Simulation summary

* ordered In0.5Al0.5S (space group I4/mcm, tetragonal): LDA volume 21.3 Å³/atom
* Ga7N2P2As3 (space group R3m, rhombohedral): PET-OMat-S (machine-learned potential) (remark: without LO-TO splitting) ω_max(Γ) 557 1/cm
* Ga4As3Bi (space group P-43m, cubic): PET-OMAD-S (machine-learned potential) modulus of rigidity (Hill average) 30.85 GPa, E_VRH 77.91 GPa, second-order elastic constant C11 82.97 GPa, second-order elastic constant C12 40.55 GPa, second-order elastic constant C44 39.67 GPa, Hill-averaged Poisson ratio 0.263
* TiS2 (space group P42/mnm, tetragonal): optB86b-vdW mean density of states in a window of roughly ±0.2 eV centred on EF 0.132 states/eV per atom
* HfIn3N4 (space group Pm-3m, cubic): PET-OMAD-S (machine-learned potential) volume 12.5 Å³/atom
* Cu5Al (space group F-43m, cubic): PBEsol volume 12.4 Å³/atom
* α-quartz GeO2 (space group P3121, trigonal): rigid-ion Morse (force field) volume 16.6 Å³/atom [experimental value: volume = 13.54 Å³/atom (298 K, diffraction)]
* Pb2C (space group I-4m2, tetragonal): PBEsol formation energy per atom 1.11 eV per atom
* SrRuTeO6 (space group P312, trigonal), -2.4% uniaxial strain along [0001]: BEEF-vdW net magnetic moment μ 0.22 Bohr magnetons per atom
* BaMnAs (space group P4/nmm, tetragonal): PBEsol (remark: without LO-TO splitting) ω_max(Γ) 297 1/cm
* Hf3ZrC4 (space group Pmmm): PET-OMAD-S (machine-learned potential) volume 12.4 Å³/atom
* Ti3S3Se2Te (space group P3m1, trigonal): r2SCAN+rVV10 bulk elastic modulus 37 GPa
* BaSrPt2Ga2Sn4 (space group Amm2, orthorhombic): r²SCAN volume 24.7 Å³/atom
* HfZrCS (space group R3m): PBEsol lowest q = 0 optical phonon frequency ν_opt (minus sign if imaginary) 164.7 1/cm
* Sc4SSeTe4 (space group Pm, monoclinic): HISS calculated energy band gap 1.55 eV
* TiRhPt (space group P63/mmc): HSE06 formation energy per atom -0.98 eV per atom